DFT results

* tetragonal K2BiOF5 (I4mm): PBE0 theoretical smallest direct gap 4.746 eV
* tetragonal Cs2SnCl3Br (I4mm): DSH+SOC theoretical smallest direct gap 2.630 eV
* tetragonal RaAuSF (P4/nmm), lattice fixed to that of RaAgSF: HISS theoretical smallest direct gap 1.589 eV
* MgZnGeS4 (I-4), +2.4% uniaxial strain along [110], other dimensions held: DD-r²SCANH theoretical smallest direct gap 4.037 eV
* rhombohedral KIrS2 (R3m): SOGGA11-X theoretical smallest direct gap 4.503 eV
* monoclinic LiBiO2 (C2/c): revM06 theoretical smallest direct gap 4.559 eV
* rhombohedral K4CdAs2 (R-3m), 6 GPa: HSE06@PBE theoretical smallest direct gap 1.854 eV
* Mg3GeS4 (I-42m): r2SCAN theoretical smallest direct gap 2.320 eV
* tetragonal Sr2ScO3Cl (P4/nmm), under uniaxial strain of +3% in the [110] direction: PBEsol theoretical smallest direct gap 4.029 eV
* orthorhombic YSeI (Pmmn), ε_biax = -3% in the (001) plane: HLE16 theoretical smallest direct gap 2.740 eV
* KAgO2 (C2/c), +1.5% biaxial strain in the (001) plane: DD-r²SCANH theoretical smallest direct gap 4.351 eV
* rhombohedral Bi3AsSe6 (R3m): evGW0@r²SCAN theoretical smallest direct gap 0.443 eV
* In2AlGaSe6 (P1): PBEsol+D3(BJ) theoretical smallest direct gap 0.942 eV
* ζ-niobium pentoxide: PBEsol theoretical smallest direct gap 2.748 eV [expt.: Nb2O5 (orthorhombic T-phase, Pbam): band gap = 3.42 eV (powder, UV-vis spectroscopy)]
* rhombohedral MgHgSeTe (R3m): r²SCAN+SOC theoretical smallest direct gap 0.430 eV
* rhombohedral In3AlP4 (R3m), lattice fixed to that of In3AlAs4: r2SCAN theoretical smallest direct gap 0.874 eV [expt.: In3AlP4 (alloy, P63mc): band gap = 2.05 eV (nanostructure, 300 K, cathodoluminescence)]
* trigonal TiPd2O6 (P-31m), lattice fixed to that of ZrPd2O6: PBEsol theoretical smallest direct gap 0.756 eV
* cubic Na3TeF (Pm-3m), 6 GPa: QSGW theoretical smallest direct gap 5.779 eV
* chalcopyrite zinc germanium arsenide, 2 GPa: HISS+SOC theoretical smallest direct gap 1.612 eV [expt.: ZnGeAs2 (chalcopyrite, I-42d) at ambient pressure: band gap = 1.16 eV]
* triclinic SnPbAuBr7 (P1): r²SCAN-L theoretical smallest direct gap 1.070 eV
* KCl2F (P4/mmm), on the lattice of RbCl2F: DD-r²SCANH theoretical smallest direct gap 5.961 eV
* zinc-blende SiGe, shear strain of +4.5% between the [001] and [110] directions: HSE06 theoretical smallest direct gap 2.141 eV
* tetragonal CuHg2BS4 (I-4), under uniaxial strain of +0.75% in the [100] direction: HSE06 theoretical smallest direct gap 1.294 eV, energy relative to the unstrained cell 0.214 meV/atom, uniaxial stress, positive in tension 0.472 GPa
* orthorhombic CdZn5Te6 (Pmm2): vdW-DF-cx theoretical smallest direct gap 0.968 eV
* 1T-HfS2 (P-3m1), at 2 GPa: HSE06+D3 theoretical smallest direct gap 2.718 eV
* rhombohedral PtN2O2 (R-3m), 1 GPa: MS2 theoretical smallest direct gap 2.691 eV
* BaLaS2F (P4/nmm), +0.5% biaxial strain in the (100) plane: r2SCAN theoretical smallest direct gap 0.856 eV
* GaAlAs2 (C2/m): r2SCAN theoretical smallest direct gap 0.738 eV
* GeSi9 (Imm2), on the lattice of SnSi9: HSE06 theoretical smallest direct gap 1.475 eV
* orthorhombic MgZnSe2 (Pmn21), lattice fixed to that of MgCdSe2: PBEsol theoretical smallest direct gap 0.931 eV
* SnGeSi6 (Pmm2), +4.5% shear strain between [010] and [001]: HSE06 theoretical smallest direct gap 0.781 eV, energy relative to the unstrained cell 9.726 meV/atom, shear stress 3.145 GPa
* tetragonal NaBaSF (P4/nmm), under uniaxial strain of +3.6% in the [001] direction: HSE06 theoretical smallest direct gap 4.236 eV